{"compound": "VCo3", "space_group": "Pm-3m", "system": "Ir on the Co site, 1 of 24 replaced", "method": "PET-OMat-S (machine-learned potential)", "substitution energy [eV]": -0.41}
{"compound": "Ti2ZnGa", "space_group": "P4/mmm", "system": "neutral Ga on the Ti site, supercell size: 32 atoms", "method": "BEEF-vdW", "DOS near E_F (about ±0.4 eV) [states/eV per atom]": 0.826}
{"compound": "Ti5Ru4Al", "space_group": "P4/mmm", "system": "(110) surface plane, 6.5 Å thick layer", "method": "PBEsol", "calculated bandgap [eV]": 0.00}
{"compound": "K3InBr4", "space_group": "I4/mmm", "system": "(100) surface plane, 16.3 Å thick layer", "method": "PBEsol", "IP [eV]": 4.40}
{"compound": "Mg3Zn3B2N6", "space_group": "I4mm", "method": "MACE-MPA-0 (machine-learned potential)", "ω_max(Γ) of the simulation cell [cm-1]": 1733, "mixing energy relative to Mg3BN3 and Zn3BN3 in the P4/mmm structure [meV atom⁻¹]": -6.805}
{"compound": "Pd2Au3CuSn6", "space_group": "C2/m", "method": "PBEsol", "V/N [Å3/atom]": 20.7}
{"compound": "Sb2SSeTe", "space_group": "C2/m", "method": "HISS", "calculated lowest direct bandgap [eV]": 0.221}
{"compound": "K3RbCu2Au2Cl4Br8", "space_group": "P-4m2", "method": "MACE-MPA-0+D3(BJ) (machine-learned potential)", "ω_max(Γ) of the simulation cell [cm-1]": 361.2}
{"compound": "BaAg2Zn2", "space_group": "I4/mmm", "system": "(100) surface, 4.7 Å film", "method": "r²SCAN", "remark": "doubtful", "DOS near E_F (about ±0.2 eV) [states/eV per atom]": 0.477}
{"compound": "V6Ir3Rh", "space_group": "Amm2", "method": "MACE-MPA-0 (machine-learned potential)", "Voigt–Reuss–Hill shear modulus [GPa]": 69.12, "Hill Young's modulus E_H [GPa]": 186.3, "ω_max(Γ) of the simulation cell [cm-1]": 269.2, "mixing energy relative to V3Rh2 and V3Ir2 in the I4/mmm structure [meV atom⁻¹]": -4.431, "Hill-averaged Poisson ratio": 0.348, "longitudinal sound velocity v_l (polycrystalline) [km/s]": 4.949}
{"compound": "kesterite-type copper zinc tin sulphide", "system": "Hf on the Cu site (site 1 of 2), 1 of 8 replaced", "method": "HSE06", "remark": "doubtful: it includes the strain energy of another functional's geometry", "substitution energy [eV]": 1.05}
{"compound": "ZrO2", "space_group": "Pca21", "system": "H substituting for O (4-fold site), 6.25% H", "method": "TASK", "total spin magnetic moment of the cell [μB]": 0.995, "maximum local spin moment [μB]": 0.203}
{"compound": "SnO2", "space_group": "Fd-3m", "system": "(001) surface, 6.7 Å film", "method": "r²SCAN", "calculated lowest direct bandgap [eV]": 1.638, "lab value": "bulk SnO2 (rutile, P42/mnm): band gap = 3.8 eV (powder, UV-vis-NIR diffuse reflectance)"}
{"compound": "CoPt4Ni2Cu", "space_group": "P4mm", "system": "Mn substituting for Ni (site 2 of 2), 12.5% Mn", "method": "r²SCAN", "DOS near E_F (about ±0.4 eV) [states/eV per atom]": 0.848, "degree of spin polarisation around E_F [%]": -46.21, "total spin magnetic moment of the cell [μB]": 23.35, "maximum local spin moment [μB]": 3.809}
{"compound": "NbCoNi3Ag", "space_group": "R3m", "method": "r²SCAN", "enthalpy of formation [eV per atom]": -0.03}
{"compound": "Sn2Ge2Se3Te", "space_group": "Pm", "system": "I substituting for Te (3-fold site), 1 in 4", "method": "r²SCAN", "remark": "doubtful: it includes the strain energy of another functional's geometry", "substitution energy [eV]": 0.51}
{"compound": "Au3InAl", "space_group": "P21/m", "system": "(010) surface plane, 4.3 Å thick layer", "method": "LDA", "vacuum work function [eV]": 4.57}
{"compound": "gallium(III) antimonide", "space_group": "R-3m", "system": "(11-20) surface plane, 8.7 Å thick layer", "method": "r2SCAN+SOC", "IP [eV]": 4.69, "lab value": "GaSb (F-43m): ionisation energy = 4.71 eV (photothreshold)"}
{"compound": "CuSn2As3", "space_group": "Cc", "system": "Si substituting for As (site 2 of 3), 1 in 18", "method": "HSE06", "remark": "doubtful: it includes the strain energy of another functional's geometry", "substitution energy [eV]": 0.93}
{"compound": "La2Pd6Al", "space_group": "P-3m1", "system": "(10-10) surface plane, 19.8 Å thick layer", "method": "r2SCAN+SOC", "vacuum work function [eV]": 3.24}
{"compound": "TaVPt6", "space_group": "P4/mmm", "system": "Hf on the vanadium site, 1 of 4 replaced", "method": "PBEsol", "DOS near E_F (about ±0.4 eV) [states/eV per atom]": 0.703, "degree of spin polarisation around E_F [%]": 63.91, "total spin magnetic moment of the cell [μB]": 7.257, "maximum local spin moment [μB]": 1.992}
{"compound": "HfZr2S2Se4", "space_group": "Cm", "method": "HSE12s", "calculated bandgap [eV]": 1.22}
{"compound": "Sc2PAs", "space_group": "R-3m", "system": "N on the P site, 1 of 13 replaced", "method": "LDA", "remark": "doubtful: it includes the strain energy of another functional's geometry", "substitution energy [eV]": 0.18}
{"compound": "sanmartinite (zinc tungsten oxide)", "system": "Ni on the Zn site, 1 of 4 replaced", "method": "HSEsol", "calculated max. energy gap near E_F [eV]": 4.306, "calculated energy gap between occupied and unoccupied states [eV]": 4.306, "total spin magnetic moment of the cell [μB]": 2, "maximum local spin moment [μB]": 1.754}